DFT results

Y6N5F (space group C2/m) was studied in optPBE-vdW, where its density of states within about 0.4 eV of the Fermi energy equals 0.212 states/eV per atom.
Within GGA-PBEsol, a neutral missing phosphorus atom (next to 1 Al, 2 Ga and 1 In) in ordered In0.5Ga0.25Al0.25P (space group Pc) (32-atom cell, chemical potentials of the pure elements) (remark: doubtful) is found to have an E_form of 3.05 eV.
Within HSE, carbon substituting for oxygen (site 8 of 8) in TaBiO4 (space group P-1) (site fraction 1/16) is found to have a computed width of the largest electronic gap close to EF of 1.969 eV, a computed highest occupied to lowest unoccupied eigenvalue gap of 1.969 eV, a total spin moment per cell of 2 μB and a maximum atom-resolved spin moment of 1.186 μB. In the lab, undoped TaBiO4 (P-1) shows a band gap of 3.06 eV (powder, UV-vis diffuse reflectance).
Within HSE, a (11-20) surface slab of Sc2SiS (thickness ≈ 7 Å, indexed as {110} in the underlying cubic cell, In substituted for the outermost Sc) (remark: doubtful) is found to have an E_vac − EF of 4.09 eV.
Tin substituting for germanium (site 2 of 3) in IrGe4 (space group P3_121) (site fraction 1/24) was studied in DFT-LDA (remark: doubtful: it includes the strain energy of another functional's geometry), where its energy of substitution equals 0.18 eV.
Within vdW-DF3-opt2, the (1 0 1) face of NbBiO4 (space group I4_1/a) (film thickness 9.6 Å) is found to have a CBM depth below vacuum of 3.05 eV.
Within r²SCAN, the (1 0 1) face of CoRh (space group I4_1/amd) (film thickness 13.0 Å) is found to have a magnetic moment per atom of 1.53 μB per atom.
Within r²SCAN, Ta substituting for Ge in GeBi2Te4 (space group R-3m) (1 in 4) is found to have a total spin moment per cell of 3 μB and a maximum atom-resolved spin moment of 1.739 μB.
W substituting for Sc (15-fold site) in Sc5Si3 (space group P63/mcm) (1 in 30) was studied in OFR2, where its density of states within about 0.4 eV of the Fermi energy equals 0.640 states/eV per atom.
Within HISS, the (1 0 1) face of GaPd2Y2 (space group P4/mbm) (film thickness 11.5 Å) is found to have an E_vac − EF of 3.14 eV.
Antimony substituting for bismuth (4-fold site) in Bi2OS2 (space group P4/nmm) (doped with 25% antimony) was studied in HSE06+D3 (remark: doubtful: differences from other cells or methods may come from unequal k-meshes, smearings or other settings), where its computed width of the largest electronic gap close to EF equals 0.919 eV and its computed highest occupied to lowest unoccupied eigenvalue gap equals 0.919 eV. As measured, Bi2OS2 (P4/nmm) has an optical gap of 0.99 eV (from a Tauc plot that assumes a direct transition, at an unstated temperature, by diffuse reflectance, on a powder).
Within r2SCAN+D3(BJ)-ATM, the (11-20) face of ordered InP0.75As0.25 (space group P3m1) (film thickness 10.5 Å) is found to have a VBM depth below vacuum of 5.43 eV.